Task: estimate the G0W0@r2SCAN result for ordered In0.5Ga0.5Te (space group Pnnm, No. 58) (start: r²SCAN).
Answer: smallest direct quasiparticle gap from G0W0 on top of r2SCAN 1.74 eV and Eg,dir − Eg (G0W0 on r2SCAN) 0.00 eV

Q: What does G0W0@r2SCAN give for antifluorite beryllium carbide (start: r²SCAN)?
A: The smallest direct quasiparticle gap from G0W0 on top of r2SCAN is 5.55 eV and the Eg,dir − Eg (G0W0 on r2SCAN) is 3.33 eV.

Q: What does G0W0@r2SCAN give for rock-salt strontia (space group Fm-3m, No. 225) (start: r²SCAN)?
A: The smallest direct quasiparticle gap from G0W0 on top of r2SCAN is 5.75 eV and the Eg,dir − Eg (G0W0 on r2SCAN) is 0.13 eV.
In experiments on it, the smallest direct gap is 5.79 eV (NaCl type, single crystal, 2 K, direct gap at X point).

Task: estimate the G0W0@r2SCAN result for LiMg2GaTe4 (space group I-42m) (start: r²SCAN).
Answer: smallest direct quasiparticle gap from G0W0 on top of r2SCAN 3.51 eV and Eg,dir − Eg (G0W0 on r2SCAN) 0.21 eV

Task: estimate the G0W0@r2SCAN result for Br1 Ho1 O4 W1 (space group P-1, No. 2) (remark: 4f levels left out).
Answer: smallest direct quasiparticle gap from G0W0 on top of r2SCAN 5.38 eV and Eg,dir − Eg (G0W0 on r2SCAN) 0.29 eV

Task: estimate the G0W0@r2SCAN result for rock-salt magnesia.
Answer: smallest direct quasiparticle gap from G0W0 on top of r2SCAN 8.20 eV and Eg,dir − Eg (G0W0 on r2SCAN) 0.00 eV
Experiment gives it a band gap of 7.8 eV.

Task: estimate the G0W0@r2SCAN result for I12 Mg3 Sb2 Sn3 (space group P3m1, No. 156) (start: r²SCAN).
Answer: smallest direct quasiparticle gap from G0W0 on top of r2SCAN 1.63 eV and Eg,dir − Eg (G0W0 on r2SCAN) 0.08 eV

Q: What does G0W0@r2SCAN give for Sn3 Te5 W1 (space group Pc, No. 7) (start: r²SCAN)?
A: The smallest direct quasiparticle gap from G0W0 on top of r2SCAN is 0.95 eV and the Eg,dir − Eg (G0W0 on r2SCAN) is 0.08 eV.